DFT results

We ran PBE on a sheet of Li₃ScGa₂S₆ and found that its electron affinity χ is 4.52 eV.

When Mg₄PCl₅ in P-62m is calculated with PBE, the calculated band gap Eg is 2.65 eV.

We ran PBEsol on 51R-SiC in R3m (-1% biaxial strain in the (0001) plane) and found that its strain energy Es is 4.116 meV/atom and its ⟨σ∥⟩ (tension positive) is -6.234 GPa.

We ran r²SCAN on TiNb4CN4 in C2/m (+2% uniaxial strain along [100]) and found that its d_max from N to its first coordination shell is 2.270 Å and its ⟨ε⊥⟩ is -0.631 %.

We ran r²SCAN+rVV10 on PbGeSi₂O₈ in P3m1 and found that its effective mass of electrons is 0.62 m0.

We ran LAK on In₃Al₂NSb₄ in R3m and found that its calculated band gap Eg is 0.00 eV.

When KF in Fm-3m (+2% uniaxial strain along [001], other dimensions held) is calculated with PBEsol, the average nearest-neighbor distance is 2.655 Å, the shortest K nearest-neighbour distance is 2.655 Å and the d_max from K to its first coordination shell is 2.708 Å.

When Ni₃Sn₄ in C2/m is calculated with PBEsol, the shortest Ni nearest-neighbour distance is 2.517 Å and the d_max from Ni to its first coordination shell is 2.733 Å.

When BiTe in Fm-3m is calculated with AM05, the volume per atom is 32.8 Å³ per atom. In the lab, it shows a volume of 33.85 Å³/atom (diffraction).

We ran PET-OMat-S (machine-learned potential) on PbSi₅Ge₄C₂ in Cm (+0.5% biaxial strain in the (001) plane) and found that its volume per atom is 19.2 Å³ per atom.

We ran PBEsol on NaTaN₂ in R-3m (+3% biaxial strain in the (0001) plane) (remark: without LO-TO splitting) and found that its highest-frequency Γ mode without LO–TO splitting is 631 cm^-1.

When HfGeSi in C2/c is calculated with r²SCAN, the density of electronic states g(E) within roughly 0.2 eV on either side of the Fermi level is 0.284 states/eV per atom.

We ran r²SCAN on alpha-quartz SiO₂ in P3₂21 (+0.5% biaxial strain in the (0001) plane) and found that its calculated band gap Eg is 6.55 eV. When unstrained SiO2 (quartz, P3121) is measured, the band gap is 9.0 eV (approximate).

We ran PBEsol on Ta2MoHg in Fm-3m (at 4 GPa) (remark: without LO-TO splitting) and found that its highest-frequency Γ mode without LO–TO splitting is 194 cm^-1.

When Zn₄ZrBi₂As₂ in P4/mmm is calculated with r²SCAN+SOC, the density of electronic states g(E) within roughly 0.2 eV on either side of the Fermi level is 0.323 states/eV per atom.

When PbSnSeTe in P4/mmm (+1.2% biaxial strain in the (001) plane) is calculated with PBE, the cell length a is 4.536 Å, the unit cell dimension c is 6.292 Å, the mass density is 6.831 g/cc, the average nearest-neighbor distance is 3.146 Å, the shortest Sn nearest-neighbour distance is 3.146 Å and the d_max from Sn to its first coordination shell is 3.207 Å.